Simulation summary

Formula	Space group	Case	experiment	Theory	V/N [A^3/atom]
HgZn2Se3	Immm, no. 71	at 5 GPa	-	DFT-PBEsol	19
Ga3AlAs3P	Amm2	-	-	DFT-PBEsol	22
AuInTe2	P-6m2, no. 187	at 2 GPa	-	MACE-MPA-0 (machine-learned potential)	34
Au2CuSn3	C2/m, no. 12	+1.5% biaxial strain in the (001) plane	-	PET-MAD-S 1.6 (machine-learned potential)	22
ZrSnS4	P2/m	-	-	PBE+D3(BJ)	22
w-boron nitride	-	-3% uniaxial strain along [0001]	unstrained BN (F-43m): volume = 5.91 Å³/atom (diffraction)	MACE-MPA-0+D3(BJ) (machine-learned potential)	6
FeCoPt2	Cmmm, no. 65	-	-	EAM (force field)	13
α-trimagnesium diantimonide	-	+0.5% biaxial strain in the (11-20) plane	unstrained Mg3Sb2 (P-3m1): volume = 26.18 Å³/atom (diffraction)	DFT-PBEsol	26
Zn6SSe5	R3	-	-	DFT-PBEsol	22
Sc2Mo4Al3C3	Cmcm	+0.8% biaxial strain in the (001) plane	-	SevenNet-0 (machine-learned potential)	14
FeCoPtNi	Pmmm, no. 47	-0.75% biaxial strain in the (001) plane	-	SevenNet-l3i5 (machine-learned potential)	12
Mo2TiN3	P-6m2	-	-	PET-OMat-S (machine-learned potential)	10
ordered Sn0.25Si0.625Ge0.125	P3m1, no. 156	-0.5% uniaxial strain along [11-20]	-	GFN1-xTB (tight binding)	25
rhombohedral diantimony triselenide	-	-	Sb2Se3 (Pnma): volume = 26.92 Å³/atom (diffraction)	PET-MAD-S 1.6+D3(BJ) (machine-learned potential)	27
VAl	P4/mmm, no. 123	-	-	MACE-MPA-0 (machine-learned potential)	14
LuYNi2In	Amm2, no. 38	+3% biaxial strain in the (100) plane	-	MACE-MPA-0 (machine-learned potential)	21
ZrNbCN	R3m, no. 160	-	-	DFT-PBE	12
indium(II) telluride	I4/mcm, no. 140	-	InTe (Fm-3m): volume = 29.22 Å³/atom (diffraction)	DFT-PBEsol	31
K2YTe2F	Cmmm, no. 65	-	-	BLYP	33
barium dihydride	Fm-3m, no. 225	-	BaH2 (Pnma): volume = 18.54 Å³/atom (diffraction)	DFT-PBEsol	20
BiLuAl2O6	I-42m, no. 121	at 4 GPa	-	DFT-PBEsol	10
Bi3Te2Se	P3m1, no. 156	-1% biaxial strain in the (0001) plane	-	DFT (LDA)	31
ordered Na0.5Li0.5TaO3	R32, no. 155	-	-	MACE-MPA-0 (machine-learned potential)	12
LiOsSi2O6	Fm-3m, no. 225	-	-	DFT-PBEsol	11
ordered Na0.5Li0.5NbO3	R3, no. 146	-1.6% biaxial strain in the (11-20) plane	-	DFT-PBE	12
wurtzite SiGe	P63mc	-1.2% uniaxial strain along [0001]	-	GFN1-xTB (tight binding)	23
BaPbNb2O6	P4mm, no. 99	+2% biaxial strain in the (001) plane	-	DFT-PBEsol	14
Zr2TiPdSi4	Pm	+4.5% uniaxial strain along [001]	-	DFT-r2SCAN	17
ordered GeS0.5Se0.5	R-3m, no. 166	at 0.5 GPa	-	DFT-r2SCAN	21
HfW3C2	P63/mmc	+2% biaxial strain in the (0001) plane	-	PET-OMAD-S (machine-learned potential)	13
RbMgBi	P4/nmm, no. 129	-	-	PET-OMAD-S (machine-learned potential)	35
LiMg	P-6m2, no. 187	-0.75% biaxial strain in the (10-10) plane	-	DFT-PBE	21